HSE06 predicts that stishovite (silica) (pressure: 9 GPa) has a calculated Eg (direct) of 7.704 eV. When SiO2 (P42/mnm) at ambient pressure is measured, the optical gap is 8.75 eV (single crystal, 290 K, optical absorption threshold).
r²SCAN+rVV10 predicts that Co6MoSi6 (P6/mmm) has a DOS near EF (about ±0.4 eV) of 0.520 states/eV per atom.